Computed values

Task: estimate the DFT-PBEsol result for CrIr7 in Fm-3m, cubic.
Answer: net spin moment 0.17 μ_B/atom

Q: What does BEEF-vdW give for Ni2In-type MnFeGe in P63/mmc?
A: The net spin moment is 1.43 μ_B/atom.

Q: What does DFT (r2SCAN) give for Ru5Ga3 in Cmmm, orthorhombic?
A: The net spin moment is 0.28 μ_B/atom.

Task: estimate the optB88-vdW result for FePd3Ni4 in I4/mmm, tetragonal.
Answer: net spin moment 0.78 μ_B/atom

Task: estimate the OFR2 result for FeBi2 in I4/mcm (spins parallel).
Answer: net spin moment 0.79 μ_B/atom

Q: What does DFT (r2SCAN) give for rhodochrosite (MnCO3) (under uniaxial strain of -2% in the [0001] direction)?
A: The net spin moment is 0.00 μ_B/atom.

Task: estimate the MS-B86bl result for TaTi2 in Fd-3m, cubic.
Answer: net spin moment 0.70 μ_B/atom

Task: estimate the DFT-PBEsol result for SrCaCo8Sn4 in I422, tetragonal.
Answer: net spin moment 0.65 μ_B/atom

Q: What does DFT (LDA) give for FeRhO4 in I41md, tetragonal?
A: The net spin moment is 0.00 μ_B/atom.

Q: What does DFT (LDA) give for Co2NiCu in P4mm, tetragonal?
A: The net spin moment is 0.86 μ_B/atom.

Q: What does DFT-PBEsol give for CsNpAgS3 in Cmcm, orthorhombic (+1.2% biaxial strain parallel to (001))?
A: The net spin moment is 0.50 μ_B/atom.

Task: estimate the DFT-PBEsol result for Mn2Ni4SiGe in P4/mmm, tetragonal.
Answer: net spin moment 0.92 μ_B/atom

Q: What does PBEsol+SOC give for Zr4VC4 in I4/m, tetragonal?
A: The net spin moment is 0.08 μ_B/atom.

Task: estimate the DFT (r2SCAN) result for Cr6CoRh in P-4m2, tetragonal (remark: doubtful).
Answer: net spin moment 0.44 μ_B/atom

Q: What does DFT-PBEsol give for cubic Laves phase ZrFe2?
A: The net spin moment is 0.97 μ_B/atom.
In experiments on ZrFe2 (Fd-3m), the net moment is 1.05 μB/atom (at 4.2 K).

Task: estimate the DFT-PBEsol result for Rb2VBr5 in I4mm, tetragonal (under uniaxial strain of -1.6% in the [001] direction).
Answer: net spin moment 0.25 μ_B/atom

Q: What does DFT-PBEsol give for Ca2Co2N3 in C2/m, monoclinic (at 10 GPa)?
A: The net spin moment is 0.00 μ_B/atom.

Q: What does SOGGA give for RbErS2 in R-3m, rhombohedral?
A: The net spin moment is 0.75 μ_B/atom.

Q: What does PBEsol+SOC give for NiPt in Amm2, orthorhombic (under uniaxial strain of +1% in the [001] direction)?
A: The net spin moment is 0.51 μ_B/atom.
As measured, unstrained NiPt (disordered, Fm-3m) has a saturation moment per atom of 0.25 μB (disordered, vibrating sample magnetometer).

Q: What does TASK give for Fe5Ga2Pb in I4/mmm, tetragonal?
A: The net spin moment is 1.61 μ_B/atom.

Q: What does DFT (r2SCAN) give for Hf5Mn4Cu in P4/mmm?
A: The net spin moment is 0.93 μ_B/atom.

Q: What does DFT (LDA) give for FePb4 in P4/mcc, tetragonal (in the unit cell of FeSn4)?
A: The net spin moment is 0.00 μ_B/atom.

Task: estimate the AM05 result for ZrTa2Fe3 in P4/mmm, tetragonal.
Answer: net spin moment 0.30 μ_B/atom

Q: What does MS-B86bl give for HfVS4 in P-3m1, trigonal?
A: The net spin moment is 0.17 μ_B/atom.